Calculations on YSc₂In₃N₆ (space group P3m1, no. 156) (+1% (0001) biaxial strain) with PBEsol (remark: doubtful) yield a mh* (harmonic average over directions) of 0.697 m0. Calculations on M'-YTaO₄ (space group P2/c, no. 13) with r2SCAN yield a mh* (harmonic average over directions) of 1.919 m0. Calculations on Ge₅HfN₈ (space group I4̄, no. 82) with revTPSS (remark: doubtful) yield a mh* (harmonic average over directions) of 0.840 m0. Calculations on B₂S₃ (space group R3̄c, no. 167) with LDA yield a mh* (harmonic average over directions) of 0.503 m0. Calculations on InGaN2 (space group Cm) (-1% uniaxial strain along [010]) with GLLB-SC yield a mh* (harmonic average over directions) of 0.326 m0. With LDA, we obtain for Zn3SiO5 (space group P4/nmm) (remark: doubtful) a mh* (harmonic average over directions) of 1.429 m0. In the lab, unstrained NiCl2 (R-3m) shows an ordered moment of 2.11 μB (for Ni). Calculations on CdCl2-type NiCl₂ (-3% (0001) biaxial strain, out-of-plane dimension fixed) with LDA yield a mh* (harmonic average over directions) of 1.125 m0 and a largest on-site spin moment of 1.402 μB. With r2SCAN+D3(BJ), we obtain for Cd6S3SeTe2 (space group P3m1) (remark: doubtful: the gap is so narrow that the bands may be inverted) a mh* (harmonic average over directions) of 0.265 m0.